Simulation summary

ordered Sc₀.₅Al₀.₅N (P3m1, No. 156) by DFT-PBEsol (remark: doubtful) → harmonic mean of the directional hole effective masses 4.707 mₑ
SiO2 (Fd-3m), -1% biaxial strain in the (111) plane by DFT-PBEsol → average volume per atom 16.9 Å³/atom [expt.: unstrained SiO2 (Fd-3m): volume 15.04 Å³/atom (diffraction)]